Formula & Symmetry & Theory & Result & measured \\
\hline
Y$_3$PtSn$_3$ & C2/m, #12 & DFT-r2SCAN & states at the Fermi level 0.53 per eV per atom & - \\
defect chalcopyrite CdGa2Te4 & I-4 & r²SCAN+rVV10 shifted to the HSE06 gap & refractive index at 589 nm (across c) 3.47; refractive index at 589 nm (along c) 3.48 & refractive index 3 (spectroscopic ellipsometry) \\
C$_{16}$H$_{14}$F$_2$O$_3$S & P1, #1 & DFT-r2SCAN & r2SCAN gap without the coupling 2.96 eV & - \\
SrAg$_4$Si$_2$ & Cmmm, #65 & DFT-r2SCAN & unscreened plasma energy of free electrons 5.88 eV; least unscreened plasma energy over polarisations 5.37 eV; lowest plasmon 11.43 eV; plasmonic quality −ε1/ε2 at 633 nm 0.41; sunlight absorbed by an opaque piece 38 %; daylight through a 10 nm film 40 % & - \\